Experimentally, TiO2 (rutile, P42/mnm) has a formation enthalpy of -944.75 kJ/mol (298.15 K, oxygen combustion calorimetry). titanium(IV) oxide (TiO₂) (P6₂22) was studied in MACE-MPA-0 (machine-learned potential), where its formation energy from the elements equals -3.17 eV atom⁻¹.
When Ta3N5 (Cmcm) is measured, the formation enthalpy is -849.8 kJ/mol, or -1.101 eV/atom (powder, high-temperature oxide melt drop solution calorimetry). tritantalum pentanitride (Ta₃N₅) (Cmcm) was studied in PBEsol, where its formation energy from the elements equals -1.17 eV atom⁻¹.
Within LDA, a nanosheet of titanium disulphide (TiS₂) (P3̄m1) (1L nanosheet) is found to have a formation energy from the elements of -1.48 eV atom⁻¹.
Within r2SCAN+rVV10, Hf2Sn2Se3S5 (Cm) (remark: doubtful: it includes the strain energy of another functional's geometry) is found to have a formation energy from the elements of -1.10 eV atom⁻¹.
Within r2SCAN+SOC, In₂Te₂S (Cm) (remark: doubtful: it includes the strain energy of another functional's geometry) is found to have a formation energy from the elements of -0.51 eV atom⁻¹.
In experiments on RuSi (phase not stated), the formation enthalpy is -84.098 kJ/mol. Within PBE, CsCl-type ruthenium monosilicide (Pm3̄m) is found to have a formation energy from the elements of -0.62 eV atom⁻¹.
BaAgBi (P63/mmc) was studied in r2SCAN+D3(BJ), where its formation energy from the elements equals -0.78 eV atom⁻¹.
Within rev-vdW-DF2, WMo₃S₅Se₃ (Pm) is found to have a formation energy from the elements of -0.88 eV atom⁻¹.